Calculated properties

With MS2, we obtain for PbCaZr2O6 [No. 121] (remark: doubtful) a CBM effective mass of 0.44 m_e. With MS2, we obtain for WC-type MoN [No. 187] a density of states N(E) averaged over approximately EF ± 0.2 eV of 0.525 states/eV per atom and a Fermi velocity averaged over the Fermi surface of 6.570 10⁵ m/s. Calculations on cubic CsPbBr3 [No. 221] (+2% uniaxial strain along [110]) with HSE06@PBE yield a calculated band gap of 1.9 eV. With GGA-PBE, we obtain for ScTaO2 [No. 58] (-0.5% biaxial strain in the (100) plane) a calculated band gap of 0.0 eV. Calculations on ZrTiSi2 [Pmc21] (+1% uniaxial strain along [100]) with LDA yield a distance from Zr to its farthest first-shell neighbor of 2.833 Å and a ⟨ε⊥⟩ of -0.284 %. Calculations on CdI2-type HfSe2 (+1.5% shear strain between [11-20] and [0001]) with PET-OMat-S+D3(BJ) (machine-learned potential) yield a strain energy Es of 0.290 meV atom⁻¹ and a tangential stress of 0.255 GPa. Calculations on PdN6H12O4 [No. 12] with r²SCAN+rVV10 (remark: doubtful: the cells may be in different spin or electronic states, so their differences needn't come from the stated change) yield an average distance from the Pd site to its 6 nearest neighbors of 2.245 Å. With r²SCAN, we obtain for dhcp Al a density of states N(E) averaged over approximately EF ± 0.2 eV of 0.361 states/eV per atom, a Fermi velocity averaged over the Fermi surface of 13.53 10⁵ m/s, a Hill shear modulus of 39.05 GPa, an aggregate Young's modulus Y (VRH) of 102.6 GPa, an elastic tensor component C11 of 154.0 GPa and an elastic tensor component C12 of 66.73 GPa. Experiment gives Al (Fm-3m) a shear modulus of 29.61 GPa (single crystal, 0 K, Hill average of ultrasonic pulse-echo single-crystal constants) and a Young's modulus of 70 GPa (thin rod). Calculations on TiHfCN [No. 6] (+1.6% uniaxial strain along [001]) with r²SCAN yield a distance from Hf to its farthest first-shell neighbor of 2.300 Å and a ⟨ε⊥⟩ of -0.296 %. Calculations on MnBiTe3 [No. 12] with LDA yield a magnetization M of 0.0 μ_B/atom. Calculations on PbZrO3 [No. 99] with r²SCAN+rVV10 yield an orientationally averaged effective hole mass (harmonic average) of 0.583 m_e. With PBE+U, we obtain for LiV2Bi3O8 [No. 8] a magnetization M of 0.3 μ_B/atom. Calculations on Ru3Co2Ni [Cmmm] with GGA-PBEsol yield a volume per atom of 12 Å³ per atom. With PBE+D3(BJ), we obtain for PbSi5N8 [No. 82] an orientationally averaged effective hole mass (harmonic average) of 1.300 m_e. Calculations on Ni8GeSi7 [No. 8] (-0.5% biaxial strain in the (001) plane) with GGA-PBEsol yield a distance from Ni to its farthest first-shell neighbor of 2.724 Å and a lattice strain perpendicular to the (001) planes of 0.424 %. With LDA, we obtain for SiGe [No. 156] (-1.5% biaxial strain in the (11-20) plane) a calculated band gap of 0.2 eV. As measured, Si0.5Ge0.5 (alloy, amorphous) has an optical gap of 1.43 eV (film, hydrogenated a-Si,Ge:H, about 50 at.% Ge, magnetron sputtered, Tauc plot). Calculations on WMoO6 [No. 123] with GGA-PBEsol yield a density of states N(E) averaged over approximately EF ± 0.2 eV of 0.087 states/eV per atom, a Hill shear modulus of 124.4 GPa, an aggregate Young's modulus Y (VRH) of 317.4 GPa, an elastic tensor component C11 of 615.2 GPa, an elastic tensor component C12 of 47.01 GPa and an elastic tensor component C13 of 47.11 GPa. With PBEsol+D3(BJ), we obtain for rock-salt CsCl [Fm-3m] a volume per atom of 39 Å³ per atom. When CsCl (Fm-3m) is measured, the volume is 43.24 Å³/atom (diffraction). Calculations on CdZnS2 [No. 115] (P222 order) with HSE06@PBE yield a calculated band gap of 2.3 eV. Calculations on Cd7S5Se2 [No. 119] with HSE yield a calculated smallest direct gap of 1.926 eV. Calculations on ThB12 [No. 225] with vdW-DF-cx yield a density of states N(E) averaged over approximately EF ± 0.4 eV of 0.130 states/eV per atom. Calculations on Ge4Se3Te [Pm] (-1% biaxial strain in the (001) plane) with rev-vdW-DF2 yield a volume per atom of 24 Å³ per atom. Calculations on CdSnO2 [No. 99] with LDA yield an E_form of -1.2 eV/atom. Calculations on Cd3Ga2O6 [R3m] with GGA-PBEsol yield a Hill shear modulus of 17.70 GPa, an aggregate Young's modulus Y (VRH) of 50.86 GPa, an elastic tensor component C11 of 144.0 GPa, an elastic tensor component C12 of 124.9 GPa, an elastic tensor component C13 of 109.2 GPa and an elastic tensor component C33 of 259.6 GPa.